Task: estimate the r2SCAN result for CuK2S4V [Fddd, no. 70].
Answer: shear modulus 12 GPa and Young's modulus 32 GPa

Task: estimate the r2SCAN result for the (103) surface plane of Ge2Ru2Th [I4/mmm, no. 139].
Answer: work function 4.1 eV

Task: estimate the r2SCAN+U result for Fe11Ga13O32 [P-1, no. 2].
Answer: bulk modulus 199 GPa

Task: estimate the r2SCAN+rVV10 result for CaTe4Y2 [P2/m, no. 10].
Answer: calculated band gap 0.9 eV

Q: What does r2SCAN give for cubic indium germanate?
A: The volume is 10 Å³/atom.
As measured, In2Ge2O7 (C2/m) has a volume of 12.54 Å³/atom (diffraction).

Task: estimate the r2SCAN result for Cr3GeN [P-421m, no. 113].
Answer: energy of formation -0.3 eV/atom

Q: What does r2SCAN give for the (116) surface plane of Ga2Ti [I41/amd, no. 141]?
A: The surface energy is 1.3 J/m2.

Task: estimate the r2SCAN result for β-sodium aluminum fluoride [Immm, no. 71].
Answer: volume 12 Å³/atom
In the lab, Na3AlF6 (P21/c) shows a volume of 11.72 Å³/atom (diffraction).

Task: estimate the r2SCAN+rVV10 result for Ag3MoTe4 [P-43m, no. 215].
Answer: net moment 0.1 μB/atom

Task: estimate the HSE06 result for CuInS4Si [I-4, no. 82].
Answer: calculated least direct gap 2.80 eV

Task: estimate the HSE06+D3 result for CdSiSb2 [I-42d].
Answer: calculated least direct gap 1.22 eV, density 5.54 g/cm³ and energy above competing phases 105 meV/atom

Task: estimate the r2SCAN+rVV10 result for Cu2SiTe3 [Cc, no. 9].
Answer: energy of formation -0.1 eV/atom

Q: What does r2SCAN give for Ag3K2O6Pb2 [P-31m, no. 162]?
A: The bulk modulus is 82 GPa.

Q: What does r2SCAN give for Dy4NiZn [F-43m]?
A: The shear modulus is 28 GPa and the Young's modulus is 72 GPa.

Task: estimate the derived from diffusion Monte Carlo on cohesion (with LDA's fixed nodes) and from the RPA on formation and cohesion (on r2SCAN's orbitals) result for S7Se [P1, no. 1].
Answer: shortfall of the RPA's cohesive energy 0.15 eV per atom

Task: estimate the SCAN result for calcite-type ScBO3 [R-3c].
Answer: net moment 0.0 μB/atom